{"formula": "Au2Se", "sg": "Pn-3m", "xc": "DFT-HSE06", "calculated direct band gap [eV]": 2.90, "calculated band gap in the presence of spin-orbit coupling [eV]": 2.62, "calculated smallest same-k valence-to-conduction gap with SOC [eV]": 2.62}
{"formula": "InF3 (indium trifluoride)", "sg": "Pnma", "xc": "DFT-r2SCAN", "G-modulus [GPa]": 22.2, "modulus of elasticity in tension [GPa]": 47.6, "Poisson's ratio": 0.07, "density ρ [g/cc]": 4.61, "bulk modulus of elasticity [GPa]": 17.1, "elastic anisotropy (universal index)": 4.0, "measured": "InF3 (hexagonal, R-3c): density = 4.39 g/cm³ (298 K)"}
{"formula": "BaLaAgTeSe2", "sg": "Cmcm", "xc": "r²SCAN+rVV10 shifted to the HSE06 gap", "n (E ∥ a, λ = 589 nm)": 2.89, "refractive index along the b axis at 589 nm": 2.78, "RI at 589 nm (along c)": 2.82}
{"formula": "SrAl2C2", "sg": "P-3m1", "xc": "DFT-r2SCAN", "avg. Bader vol. (Sr) [Å^3]": 17.0, "avg. Bader vol. (Al) [Å^3]": 4.9, "avg. Bader vol. (C) [Å^3]": 21.9}
{"formula": "ZnGa6Sn2", "sg": "C2/m", "xc": "DFT-r2SCAN", "atomic volume [A^3/atom]": 21.7}
{"formula": "ThRhSiH", "sg": "P4/nmm", "xc": "DFT-r2SCAN", "heat of formation [eV/atom]": -0.96}
{"formula": "PdF2 (palladium difluoride)", "sg": "P2_1/c", "xc": "DFT-r2SCAN", "atomic volume [A^3/atom]": 15.1, "measured": "PdF2 (P42/mnm): volume = 13.87 Å³/atom (diffraction)"}
{"formula": "CaNi2RuO6", "sg": "R3", "xc": "r²SCAN+U", "main component Vzz of the EFG tensor at Ca [×10²¹ V/m²]": 2.52, "EFG asymmetry parameter η at the Ca site": 0.09, "unsigned quadrupole coupling constant (QCC) of Ca [MHz]": 2.49, "highest zero-field quadrupole resonance frequency of the Ca nuclei [MHz]": 0.533, "main component Vzz of the EFG tensor at Ru [×10²¹ V/m²]": -3.20, "EFG asymmetry parameter η at the Ru site": 0.87}
{"formula": "Sc4NiAl3", "sg": "P4/mmm", "xc": "DFT-r2SCAN", "main component Vzz of the EFG tensor at Ni [×10²¹ V/m²]": -0.55, "EFG asymmetry parameter η at the Ni site": 0.00, "unsigned quadrupole coupling constant (QCC) of Ni [MHz]": 2.15, "highest zero-field quadrupole resonance frequency of the Ni nuclei [MHz]": 1.07}
{"formula": "TaIrAu", "sg": "Imm2", "xc": "DFT-r2SCAN", "real permittivity ε′ at 633 nm": 17, "imaginary part of the relative permittivity at 633 nm": 17}
{"formula": "MnNi6In", "sg": "P4/mmm", "xc": "r²SCAN with spin–orbit coupling", "spin magnetization [T]": 0.80}
{"formula": "TlAg2MoCl6", "sg": "R-3", "xc": "r²SCAN+U+rVV10", "net spin moment [Bohr magnetons per atom]": 0.00}
{"formula": "GeIrTe", "sg": "P2_1/c", "xc": "DFT-r2SCAN", "mh* (8° from c) [m0]": 0.19, "hole eff. mass (b direction) [m0]": 0.50, "mh at 8° to the (100) plane normal [m0]": 1.8}
{"formula": "Y3Sc2", "sg": "C2/c", "xc": "DFT-r2SCAN", "Y-4d N(EF) per eV per Y atom": 0.81, "Sc-3d N(EF) per eV per Sc atom": 0.87}
{"formula": "In7Sb", "sg": "Fm-3m", "xc": "DFT-r2SCAN", "remark": "elastically unstable", "density ρ [g/cc]": 7.18}
{"formula": "Fr2MgF4", "sg": "I4/mmm", "xc": "DFT-r2SCAN", "first-neighbor distance r(Mg–F) [Å]": 1.96, "first-neighbor distance r(Fr–F) [Å]": 3.01}
{"formula": "ordered Cs1.5K0.5NaAs", "sg": "P3m1", "xc": "r²SCAN+rVV10", "conduction-band effective mass parallel to the ab plane [m0]": 0.17, "c-axis electron effective mass [m0]": 0.25}
{"formula": "Ti5Co2", "sg": "C2/c", "xc": "DFT-r2SCAN", "plasma energy [eV]": 1.55, "r.m.s. Fermi speed [×10⁵ m/s]": 1.74, "ρ0 × λ [×10⁻¹⁶ Ω m²]": 37.8, "ωp,min [eV]": 1.17, "maximum plasma frequency [eV]": 1.84, "ρ × λ (best axis) [×10⁻¹⁶ Ω m²]": 26.9}
{"formula": "BiCrAsO6", "sg": "C2", "xc": "r²SCAN+U", "me* at 12° from the ab-plane normal [m0]": 2.7, "effective electron mass at 12° to the a direction [m0]": 11, "effective electron mass in the b direction [m0]": 23}
{"formula": "Cs3MnZr7Cl20", "sg": "R-3c", "xc": "r²SCAN+rVV10", "bulk/shear modulus ratio": 1.60, "longitudinal wave velocity [km/s]": 3.32, "transverse sound velocity [km/s]": 1.94, "mean acoustic wave velocity [km/s]": 2.15, "Debye temperature [K]": 214, "lower limit of lattice thermal conductivity [W/mK]": 0.45}
{"formula": "Ag8TiS6", "sg": "Pna21", "xc": "DFT-r2SCAN", "c-axis electron effective mass [m0]": 0.27, "effective electron mass in the b direction [m0]": 0.28, "electron effective mass along a [m0]": 0.32}
{"formula": "Ta2RuPtSn2", "sg": "I-42d", "xc": "DFT-r2SCAN", "ab-plane hole mass [m0]": 0.95, "effective mass of holes in the c direction [m0]": 3.1}
{"formula": "La2Ta3O8S2", "sg": "Pnnm", "xc": "DFT-r2SCAN", "per-atom electron population of the occupied La(5d) states": 1.1, "band center ε_5d − E_VBM of occupied La states [eV]": -5.19, "per-atom electron population of the occupied La(4f) states": 0.2, "band center ε_4f − E_VBM of occupied La states [eV]": -4.38, "per-atom electron population of the occupied Ta(5d) states": 2.5, "band center ε_5d − E_VBM of occupied Ta states [eV]": -5.72}
{"formula": "Sr3YCo2O8", "sg": "Pm", "xc": "r²SCAN+U", "Bader partial charge averaged over Sr sites [e]": 1.59, "Bader partial charge averaged over Y sites [e]": 2.22, "Bader partial charge averaged over Co sites [e]": 1.59, "Bader partial charge averaged over O sites [e]": -1.27}
{"formula": "Sc2HfZrAs4", "sg": "P2/m", "xc": "DFT-r2SCAN", "centroid of the occupied As 4s PDOS (EF = 0) [eV]": -11.72, "per-atom electron population of the occupied As(4p) states": 3.9, "centroid of the occupied As 4p PDOS (EF = 0) [eV]": -3.72}
{"formula": "Ca3MgO", "sg": "Pm-3m", "xc": "DFT-r2SCAN", "volume-normalized absorption cross section of a small nanosphere in water (400–700 nm) [μm²/μm³]": 25, "volume-normalized absorption cross section of a small nanosphere in water (700–1350 nm) [μm²/μm³]": 17}
{"formula": "CeTiF7", "sg": "P2_1", "xc": "r²SCAN+U", "effective electron mass in the b direction [m0]": 6.8, "electron effective mass along a [m0]": 8.7}
{"formula": "SrCuScSeS2", "sg": "Cmcm", "xc": "DFT-r2SCAN", "remark": "elastically unstable", "stiffness matrix element C44 [GPa]": -14.6, "stiffness matrix element C55 [GPa]": 37.0, "stiffness matrix element C66 [GPa]": 48.2}
{"formula": "Ni4PtGa3", "sg": "Pmma", "xc": "DFT-r2SCAN", "reflectivity (450 nm) [%]": 47, "reflectivity (550 nm) [%]": 56, "reflectivity (633 nm) [%]": 61, "reflectivity (650 nm) [%]": 62}
{"formula": "Ba4Bi3SbO12", "sg": "C2/m", "case": "121Sb Mössbauer spectrum", "xc": "DFT-r2SCAN", "isomer shift at Sb nuclei (InSb standard) [mm/s]": 7.32, "e²qQ for Sb [mm/s]": 0.46, "main component Vzz of the EFG tensor at Sb [×10²¹ V/m²]": -1.06, "EFG asymmetry parameter η at the Sb site": 0.06}
{"formula": "TiTa6Sn", "sg": "Amm2", "xc": "DFT-r2SCAN", "per-atom electron population of the occupied Sn(5p) states": 3.0, "centroid of the occupied Sn 5p PDOS (EF = 0) [eV]": -3.56}
{"formula": "Ba3Cu2Zn2As4", "sg": "P-3m1", "xc": "r²SCAN+rVV10", "unsigned quadrupole coupling constant (QCC) of Zn [MHz]": 0.252, "highest zero-field quadrupole resonance frequency of the Zn nuclei [MHz]": 0.076}